GaPtTa (space group F-43m) / DFT (PBEsol) / Poisson's ratio (Hill): 0.328 / longitudinal acoustic velocity (polycrystalline average): 4.624 km s⁻¹ / v_t (polycrystal): 2.339 km s⁻¹ / Debye temperature derived from elastic moduli: 298.2 K
Hg2Ge2P3Bi (space group C2) / DFT (PBEsol) / crystal density: 7.137 g/cc / mean nearest-neighbour distance: 2.441 Å / a: 12.70 Å / lattice parameter b: 5.836 Å / unit-cell edge length c: 5.969 Å / angle β between the conventional lattice vectors a and c: 116.8 deg
SnAuCu (space group P4/nmm) / DFT (PBEsol) / DOS within ~0.2 eV of E_F: 0.370 states/eV per atom / direction-averaged Drude plasma frequency: 7.436 eV / ω_p (basal plane): 7.405 eV / unscreened plasma frequency along c: 7.497 eV / ρ_0λ averaged over transport directions: 9.980 10⁻¹⁶ Ω m² / ρλ perpendicular to the c-axis: 9.926 10⁻¹⁶ Ω m²
AlInTiY (space group P4mm) / hybrid DFT (HSE06) (remark: not the ground state; without LO-TO splitting) / highest-frequency Γ mode without LO–TO splitting: 252 1/cm
Al2InB2N5 (space group Imm2), ε_[001] = +3%, uniaxial / SOGGA11 / V/N: 9.2 Å^3/atom
Li2KCsCl4 (space group Cmmm) / MACE-MPA-0 (machine-learned potential) (remark: doubtful: the cell and its end members may not have kept one structure) / enthalpy of mixing ΔH_mix from the Cmmm end members CsK3Cl4 and CsLi3Cl4: 113.7 meV/atom
Fe8Sb3As (space group I4mm) / DFT (PBEsol) / DOS within ~0.4 eV of E_F: 0.916 states/eV per atom / spin polarisation near the Fermi level: -23.84 % / Hill shear modulus: 35.79 GPa / VRH-averaged elastic modulus E: 95.51 GPa / frequency of the highest optical mode at Γ in the computed cell: 289.3 1/cm / maximum spin magnetic moment on a single atom: 2.479 Bohr magnetons
NbRuPt2 (space group P4/mmm) / PET-MAD-S 1.6 (machine-learned potential) / Hill shear modulus: 149.2 GPa / VRH-averaged elastic modulus E: 369.4 GPa / elastic stiffness coefficient c11: 386.0 GPa / elastic stiffness coefficient c12: 175.7 GPa / elastic stiffness coefficient c13: 144.8 GPa / elastic stiffness coefficient c33: 411.9 GPa
Zn3CaS2Se2 (space group R3m) / hybrid DFT (HSE06) / lowest Γ-point phonon frequency excluding acoustic modes (imaginary reported as negative): 20.20 1/cm
RuLiF6 (space group R-3) / AM05 / V/N: 13.0 Å^3/atom
SnSTe (space group P-3m1) / rVV10 (remark: without LO-TO splitting) / highest-frequency Γ mode without LO–TO splitting: 267 1/cm
Cu2SbTe (space group P-6m2) / DFT (r2SCAN) / phonon-limited basal-plane resistivity at 300 K: 16.13 uOhm cm / e-ph resistivity at 300 K (I ∥ c): 13.33 uOhm cm / λ_ep: 0.629 / electron mean free path λ (300 K): 6.564 nm
MoW2N6 (space group C222) / DFT (PBEsol) / formation energy from the elements: -0.16 eV/atom
Fe2Mn4GeSi (space group P-4m2) / DFT (PBEsol) (remark: doubtful) / v_t (polycrystal): 4.016 km s⁻¹ / Debye temperature derived from elastic moduli: 600.4 K
WNbS4 (space group P2/m) / r2SCAN+D3(BJ) / crystal density: 5.963 g/cc / mean nearest-neighbour distance: 2.430 Å / average nearest-neighbor distance around Nb (CN = 6): 2.462 Å / average nearest-neighbor distance around W (CN = 6): 2.424 Å
GaCu3Y2 (space group Cm) / DFT (r2SCAN) / formation energy from the elements: -0.41 eV/atom
RbO3Cl (space group P2_1/m) / HSE06+BSE / binding energy of the first direct exciton: 3.642 eV / energy of the lowest optically active exciton: 4.534 eV / n(589 nm) with excitonic effects: 1.603; vs experiment: RbO3Cl (R3m): refractive index = 1.572 (powder, at 589 nm, in the basal plane, grain immersion in white light)
Sn2O3 (space group R-3), +2.4% biaxial strain in the (0001) plane, other dimensions held / rVV10 (remark: without LO-TO splitting) / highest-frequency Γ mode without LO–TO splitting: 561 1/cm
CuZnCa4O6 (space group C2/m) / SevenNet-l3i5 (machine-learned potential) / lowest Γ-point phonon frequency excluding acoustic modes (imaginary reported as negative): 66.93 1/cm
MoTa2 (space group C2/m) / DFT (PBEsol) (remark: doubtful: it relaxed to a cell whose proportions differ from the given one's by over 8%) / V/N: 16.7 Å^3/atom
ScAlN2 (space group P4/mmm), +1.6% biaxial strain in the (001) plane / PET-MAD-S 1.6 (machine-learned potential) (remark: without LO-TO splitting) / highest-frequency Γ mode without LO–TO splitting: 658 1/cm
Ca2AgBr5 (space group C2/c) / DFT-LDA / electron band mass: 0.30 m0
CdMg2TeO6 (space group R3) / PBEsol+D3 / calculated bandgap energy: 2.01 eV
CoSr2O2Cl2 (space group I4/mmm) / r2SCAN+rVV10 / formation energy from the elements: -2.51 eV/atom